Computed values

Crystal  Symmetry  Theory  Result  experiment
Cr2GeC MAX phase  P63/mmc  PBEsol  shear modulus of elasticity 92 GPa; modulus of elasticity in tension 241 GPa  shear modulus 80 GPa (ultrasound), Young's modulus 200 GPa (polycrystal)
FeCoAl2  P4/mmm  r2SCAN  magnetization M 0.00 Bohr magnetons per atom  -
PbTa4O11  P2/c, #13  r²SCANh  theoretical Eg 4.35 eV  PbTa4O11 (R3): band gap 3.8 eV (powder)
Mn5PtAs2  C2, #5  r²SCAN+rVV10  maximum on-site magnetic moment 3.84 μB; μ_0M_s 0.00 T; abs(P(EF)) 0.00 %; E(lowest non-FM order) − E(FM) -131 meV per magnetic atom  -